Formula, Space group, lab value, Functional, Volume per atom [Å^3/atom]
Cs2SnI4 (cesium tin iodide), "I4/mmm, no. 139", -, r²SCAN+rVV10, 50.8
TlAuS2 (thallium gold sulfide), "Cmcm, no. 63", -, r²SCAN+rVV10, 28.1
ThO2 (thorium(IV) oxide), "P-62m, no. 189", ThO2 (Fm-3m): volume = 14.57 Å³/atom (diffraction), r²SCAN+rVV10, 13.4
CaFeMo2O8 (calcium iron molybdenum oxide), "Immm, no. 71", -, r²SCAN+U, 20.2
ZnCoMnO4 (zinc cobalt manganese oxide), "Imma, no. 74", -, r²SCAN+U, 10.1
NaFePd2O6 (sodium iron palladium oxide), "C2/m, no. 12", -, r²SCAN+U, 12.4
C2CaMnO6, "R-3, no. 148", -, r²SCAN+U, 11.2
RbAlS2, C2, -, r²SCAN+rVV10, 25.3